DFT results

Compound  Symmetry  System  Method  Result  measured
rutile PdF2  P42/mnm  -  PBE0  calculated E_g (direct) 4.00 eV; density ρ 5.63 g/cm3  density = 5.76 g/cm³ (tetragonal, 298 K)
Tl2ZnSiTe4  I-42m  -  HSE06  calculated band gap E_g 0.88 eV  -
YbPO4  Cmcm  -  the Hubbard-I limit (on PBEsol, with multiplets scaled to measurement)  energy to transfer an electron from the filled bands into the 4f shell 3.9 eV; lanthanide valence in the Hubbard-I approximation 3  -
CsTaN2  Pnma  -  PBE  atomic volume 21.9 Å³/atom  -
Mg₂MnPI₃  P3m1  -  r²SCAN+rVV10  density ρ 4.39 g/cm3; cohesive energy per atom 3.14 eV/atom  -
vanadium(V) oxide  I4₁  -  r²SCAN  atomic volume 23.3 Å³/atom  V2O5 (Pmmn): volume = 12.80 Å³/atom (292 K, diffraction)
ZrVW  P4̄m2  -  PBE  density ρ 10.22 g/cm3; E_hull (compound itself excluded from the hull) 20 meV atom⁻¹; cohesive energy per atom 6.72 eV/atom; Fermi-level density of states 1.22 per eV per atom  -
BaCu₂Cd(CN)₄  P4/mmm  -  r²SCAN  density ρ 3.35 g/cm3; E_hull (compound itself excluded from the hull) 274 meV atom⁻¹; cohesive energy per atom 5.09 eV/atom; Fermi-level density of states 0.04 per eV per atom  -
lithiated spinel LCO  -  -  r²SCAN+U, at 300 K with vibrations  V(300 K) from r2SCAN+U including phonons 8.05 Å³/atom  LiCoO2 (R-3m): volume = 8.06 Å³/atom (diffraction)
Fe₃Co₂  R3̄m  -  r²SCAN  atomic volume 11.5 Å³/atom  -
ScCoH₆  C2/c  -  r²SCAN  density ρ 3.46 g/cm3; E_hull (compound itself excluded from the hull) 56 meV atom⁻¹; cohesive energy per atom 3.12 eV/atom  -
CsCl-type rubidium bromide  -  -  HSE06  calculated band gap E_g 5.40 eV  RbBr (NaCl structure, Fm-3m): band gap = 7.51 eV
Ac₃BiFe₄O₁₂  Pm  -  r²SCAN linear response  magnon bandwidth from linear-response theory 108 meV; Weiss constant θ from linear-response J_ij -882 K; magnon velocity from linear response 38.7 km s⁻¹  -
hexagonal holmium manganite  P6₃cm  -  r²SCAN  atomic volume 12.2 Å³/atom  volume = 12.43 Å³/atom (diffraction)
Ti₂MoN₃  P6̄2m  -  r²SCAN  magnetic moment per atom 0.09 Bohr magnetons per atom  -
TlAg₆Se₃  P6₃/m  -  PBE  magnetic moment per atom 0.00 Bohr magnetons per atom  -
Cu3WO6  P1  -  r²SCAN  calculated band gap E_g 0.57 eV  -
GeS4  I-4  no spin  PBE  density ρ 2.13 g/cm3; cohesive energy per atom 3.27 eV/atom  -
strontium yttrium tantalate  R3̄  -  HSE06  magnetic moment per atom 0.00 Bohr magnetons per atom  -
U₆Si₅  C2/m  -  r²SCAN  enthalpy of formation -0.32 eV/atom  -
CaMg₂TeO₆  R3  -  r²SCAN  magnetic moment per atom 0.00 Bohr magnetons per atom  -
L12 MgAl₃  -  -  r²SCAN  magnetic moment per atom 0.00 Bohr magnetons per atom  -
LiRu₃Si₂  I4/mmm  -  r²SCAN  enthalpy of formation -0.51 eV/atom  -
Li₂ScTa₂N₅  C2/m  -  r²SCAN  density ρ 7.90 g/cm3; E_hull (compound itself excluded from the hull) 30 meV atom⁻¹; cohesive energy per atom 6.13 eV/atom  -